First-principles data

Q: What does r²SCAN give for the (111) surface of Pd$_3$Li intermetallic in #221 (slab thickness = 6.7 Å)?
A: The near-Fermi-level density of states (DOS, window half-width ≈ 0.2 eV) is 1.067 states/eV per atom.

Task: estimate the GGA-PBEsol result for the (11-20) surface of zinc silicon nitride in #160 (slab thickness = 7.6 Å).
Answer: computed lowest direct band-gap energy E$_{dir}$ 1.228 eV

Task: estimate the PET-OMat-S (machine-learned potential) result for the cobalt nickel silicide Co$_3$Ni$_2$Si$_{10}$ in #12.
Answer: E$_f$ -0.4 eV atom⁻¹

Q: What does HSEsol give for the (110) surface of tantalum phosphide in #109 (slab thickness = 4.7 Å)?
A: The computed bandgap is 0.0 eV.
Measurements on bulk TaP (I41md) find a band gap of 0 eV (metallic, no gap).

Q: What does GGA-PBEsol give for the (001) surface of CoNi in Fd-3m (3.5 Å film)?
A: The WF is 4.9 eV.

Q: What does vdW-DF-C09 give for tungsten monoboride in #15?
A: The near-Fermi-level density of states (DOS, window half-width ≈ 0.4 eV) is 0.305 states/eV per atom.

Q: What does r²SCAN give for In$_2$AlAs$_2$Sb in #44?
A: The effective mass of electrons is 0.04 mₑ.

Q: What does GGA-PBEsol give for Na substituting for K in K2TaNbO6 in Fm-3m (1 in 6)?
A: The computed largest spacing between adjacent energy levels near the Fermi level is 1.699 eV and the computed energy of the lowest unoccupied state relative to the highest occupied state is 1.699 eV.
In the lab, undoped KTa0.5Nb0.5O3 (alloy) shows a band gap of 3.6 eV.